DFT results

- sodium hexafluoroaluminate (P21/c): r2SCAN V/N 11.5 A^3/atom; vs measured: volume 11.72 Å³/atom (diffraction)
- Li2 Ra1 S4 Sn1 (I-42m): r2SCAN V/N 25.0 A^3/atom
- Ca1 Co3 Ge2 (P6/mmm): r2SCAN V/N 14.5 A^3/atom
- GdPd4In3 (Im-3m): r2SCAN V/N 18.6 A^3/atom